compound; space group; theory; computed band gap [eV]; experiment
CrSeCl; #59; r²SCAN+rVV10; 0.5; -
Ge2SeS; Pmc21; HSE06 hybrid DFT; 1.6; Ge2SeS (alloy, Pnma): band gap = 1.38 eV (polarised absorption and photoreflectance)
Nb₂VB₆; #191; r²SCAN+rVV10; 0.0; -
MgMoN₂; #194; DD-r²SCANH with spin-orbit coupling; 1.2; -